DFT results

InAl$_{4}$N$_{2}$Sb$_{3}$ (space group R3m)
functional: vdW-DF-cx
density of states within about 0.2 eV of the Fermi level: 0.210 states/eV per atom

Sc$_{2}$BiSbO$_{6}$ (space group R3)
functional: PBEsol
volume: 14 Å³ per atom

WMo3S4Se2Te2 (space group P3m1), P3m1 order with 4% unlike pairs
functional: PET-OMat-S+D3(BJ) (machine-learned potential)
energy of formation: -0.7 eV per atom

Li2ReBr6 (space group P-31m)
functional: PBEsol+SOC
remark: not the ground state
largest spin moment on one atom: 2.182 μB
largest orbital moment on one atom, in size: 0.023 μB

Ta$_{5}$Mn$_{4}$Rh (space group P4/mmm)
functional: HSE06
energy of formation: 0.2 eV per atom

Ti2Fe2Ir2AlGa (space group P-4m2)
functional: HSE06
energy of formation: -0.7 eV per atom

CrV2ZnN (space group P4/mmm)
functional: PBEsol+DMFT
calculated band gap: 0.0 eV

orthorhombic PVO$_{4}$ (space group Cmcm), moments aligned ↑↑↓↓
functional: HSE03
largest spin moment on one atom: 1.875 μB
measured: PVO4 (Cmcm): ordered moment 0.8 μB (for V, at 2 K, by neutron diffraction, on a powder)

Pd$_{8}$Ag (space group I4/mmm), +1.2% (001) biaxial strain
functional: EAM (force field)
volume: 15 Å³ per atom

CdHg$_{2}$Zn$_{2}$Te$_{5}$ (space group R3m)
functional: PBEsol
volume: 32 Å³ per atom

LiGa3 (space group Pm-3m)
functional: HSE06
density of states within about 0.4 eV of the Fermi level: 0.244 states/eV per atom

NbV$_{2}$Si (space group Ama2)
functional: HISS+SOC
volume: 14 Å³ per atom

BiOF (space group R-3m)
functional: LDA
calculated band gap: 3.0 eV
measured: BiOF (P4/nmm): band gap 3.4 eV

Mg$_{4}$HfSiO$_{8}$ (space group P3m1)
functional: HSE06
density: 4.521 g/cm³
mean distance to the nearest neighbour: 1.850 Å
lattice constant a: 6.030 Å
lattice constant c: 5.037 Å
mean distance from the Hf site to its 4 nearest neighbours: 1.935 Å

CeTeF (space group P6$_{3}$/mmc)
functional: SevenNet-l3i5 (machine-learned potential)
energy of formation: -2.5 eV per atom

Mo$_{4}$GaGeC$_{2}$ (space group P-6m2)
functional: r2SCAN
volume: 13 Å³ per atom

SrVF$_{6}$ (space group C2/m), lattice parameters set to SrMoF$_{6}$ values
functional: BLYP
net moment: 0.1 μB per atom

Al$_{6}$NP$_{4}$As (space group P3m1), under 2 GPa pressure
functional: MS1
median energy of the optical transitions: 5.589 eV

Y$_{8}$CoAg$_{2}$ (space group C2/m), uniaxial strain ε = -0.75% along [001]
functional: r2SCAN
volume: 27 Å³ per atom

montroydite (HgO) (space group Pnma), +1.5% uniaxial strain along [100]
functional: HSE06@PBE
calculated smallest direct gap: 2.556 eV

Fe$_{7}$Co (space group I4/mmm)
functional: r2SCAN
volume: 12 Å³ per atom

Cd$_{2}$STe (space group P4/mmm)
functional: HSE06
calculated band gap: 0.0 eV

Pb$_{4}$MgS$_{3}$Se$_{2}$ (space group I4mm)
functional: PET-OMat-S (machine-learned potential)
remark: without LO-TO splitting
top optical phonon: 261 cm⁻¹

AlBNP (space group P3m1)
functional: optB86b-vdW
density of states within about 0.4 eV of the Fermi level: 0.150 states/eV per atom